Calculated properties

| formula | space group | system | functional | remark | result | measured |
|---|---|---|---|---|---|---|
| HfNiSi2 | Pmn21 | (001) plane strained biaxially by +1.5% | WC | - | DOS near EF (about ±0.2 eV) 0.299 states/eV per atom; E_strain 6.159 meV atom⁻¹; mean in-plane stress (negative in compression) 4.532 GPa | - |
| Ge5Sn3 | P3m1 | - | r²SCAN | - | DOS near EF (about ±0.2 eV) 0.043 states/eV per atom | - |
| HfTa | Cmmm | - | r²SCAN | - | DOS near EF (about ±0.2 eV) 1.506 states/eV per atom; mean Fermi speed 4.360 10⁵ m/s | - |
| FePd | R-3m | (0001) plane strained biaxially by -3% | PBE | - | DOS near EF (about ±0.2 eV) 0.715 states/eV per atom; mean Fermi speed 4.512 10⁵ m/s; spin polarization near EF -56.66 %; largest local magnetic moment (spin contribution) 2.849 μB | unstrained FePd (CuAuI type, P4/mmm): ordered moment 2.85 μB (for Fe) |
| Nb2CAs MAX phase | - | (0001) plane strained biaxially by +0.75% | TPSS | - | DOS near EF (about ±0.2 eV) 0.336 states/eV per atom | - |
| Co2Pt3Ni3 | Pmmm | - | PBEsol | - | DOS near EF (about ±0.2 eV) 1.357 states/eV per atom; spin polarization near EF -67.59 %; largest local magnetic moment (spin contribution) 1.919 μB | - |
| PtAuIn4 | R-3m | (0001) plane strained biaxially by +2.25% | PBEsol | - | DOS near EF (about ±0.2 eV) 0.368 states/eV per atom; E_strain 7.835 meV atom⁻¹; mean in-plane stress (negative in compression) 2.651 GPa | - |
| HfCd3 | I4/mmm | - | r²SCAN | - | DOS near EF (about ±0.2 eV) 0.388 states/eV per atom | - |
| WNiGe | P4/nmm | - | PBE | - | DOS near EF (about ±0.2 eV) 0.376 states/eV per atom | - |
| PtSi | Pmmn | cell parameters taken from NiSi | r²SCAN | - | DOS near EF (about ±0.2 eV) 0.084 states/eV per atom | - |
| cubic perovskite SrNbO3 | - | (001) plane strained biaxially by +1% | LDA+SOC | - | DOS near EF (about ±0.2 eV) 0.253 states/eV per atom | - |
| β-MnO2 | - | uniaxially strained by +0.75% along [110] | PBEsol | - | DOS near EF (about ±0.2 eV) 0.247 states/eV per atom; largest local magnetic moment (spin contribution) 2.163 μB; E_strain 0.725 meV atom⁻¹; uniaxial stress σ (positive in tension) 3.460 GPa | unstrained MnO2 (rutile, P42/mnm): ordered moment 2.34 μB (for Mn, neutron scattering) |
| TiNiGeV | Pmn21 | - | PBEsol | - | DOS near EF (about ±0.2 eV) 1.044 states/eV per atom | - |
| FeCoPt | I4mm | - | PBEsol | doubtful | DOS near EF (about ±0.2 eV) 1.109 states/eV per atom | - |
| WMoN2 | P3m1 | (0001) in-plane biaxial strain of -3%, no out-of-plane cell relaxation | PBE | - | DOS near EF (about ±0.2 eV) 0.335 states/eV per atom; E_strain 53.13 meV atom⁻¹; mean in-plane stress (negative in compression) -29.60 GPa | - |
| ZrSSe | P-6m2 | cell parameters taken from MoSSe | optB88-vdW | - | DOS near EF (about ±0.2 eV) 0.490 states/eV per atom | - |